{"formula": "UAs₂ (uranium diarsenide)", "sg": "P4/nmm, no. 129", "experiment": "ordered moment = 1.6 μB (tetragonal, for U, neutron diffraction)", "xc": "optB86b-vdW", "m_spin(U) [Bohr magnetons]": 1.46}
{"formula": "vacancy-ordered double perovskite cesium hexabromotellurate(IV)", "experiment": "volume = 35.71 Å³/atom (diffraction)", "xc": "vdW-DF-cx", "cell volume per atom [Å³/atom]": 35.7}